DFT results

With DFT-r2SCAN, we obtain for the neutral O vacancy (Vac_O) in SrInVO5 [C2/c] a change of the net moment by a vacancy of 0.00 μB. Experiment gives CdI2 (hexagonal) a formation enthalpy of -203.3 kJ/mol (298 K). With HSE06+D3, we obtain for CdI2 (cadmium(II) iodide) [Ibam] a formation energy of -0.62 eV/atom. With r2SCAN+rVV10, we obtain for Na7CuSi8O8N8 [P1] a formation energy of -1.86 eV/atom. With HSEsol, we obtain for ordered CsIn0.5Al0.5F3 [Fm-3m] a theoretical least direct gap of 5.65 eV, a theoretical band gap with spin-orbit coupling of 5.28 eV, a density of 4.84 g/cm³ and an energy above competing phases of 54 meV/atom. Calculations on PdAg3 [Cmmm] with DFT-r2SCAN yield a density of 10.76 g/cm³, an energy above competing phases of 14 meV/atom, a cohesive energy of 3.24 eV/atom and a states at Fermi level of 0.28 per eV per atom. Calculations on the (310) surface of Sc5Bi4Te [I4/m] with r2SCAN+rVV10 yield a work function of 3.87 eV. With r2SCAN+rVV10, we obtain for Cs3Mg2F7 [I4/mmm] a density of 4.87 g/cm³, an energy above competing phases of 17 meV/atom and a cohesive energy of 4.47 eV/atom. With DFT-HSE06, we obtain for SrLa2Y2Al2SiO12 [I41/acd] a volume of 13.5 Å³/atom. With DFT-r2SCAN, we obtain for V3Ga2N2(0001) surface [P-6m2] a surface energy of 1.35 J/m2. With DFT-r2SCAN, we obtain for Ti3GeN2 [P6_3/mmc] a shear modulus of 125 GPa and a Young's modulus of 313 GPa. Calculations on MoZn4In7Sn4Sb15Br [P1] with r2SCAN+rVV10 (remark: the magnetic order is undecided) yield a largest atomic moment of 2.12 μB, a magnetisation of 0.03 T and a lead of parallel spins over the best other order of 0.0 meV per magnetic atom. When FeVO4 (P2/c) is measured, the bulk modulus is 174 GPa (high-pressure powder XRD). Calculations on FeVO4 [P-43m] with r2SCAN, Reuss's bound at 300 K yield a Reuss bulk modulus at 300 K by r2SCAN of 174.7 GPa. Calculations on Sr6ZrO8(2 1 1) surface [Fm-3m] with DFT-r2SCAN yield an adsorption energy of whole CH4 in r2SCAN of -0.26 eV. With DFT-r2SCAN, we obtain for La6Nd4Ir23 [C2/m] a density of 15.64 g/cm³, an energy above competing phases of 38 meV/atom and a states at Fermi level of 0.58 per eV per atom. With DFT-r2SCAN, we obtain for NASICON Na4Zr2Si3O12 a shear modulus of 62 GPa and a Young's modulus of 155 GPa. Calculations on PrOs2B2 [Fddd] with DFT-r2SCAN yield a density of 11.85 g/cm³, an energy above competing phases of -53 meV/atom and a states at Fermi level of 0.36 per eV per atom.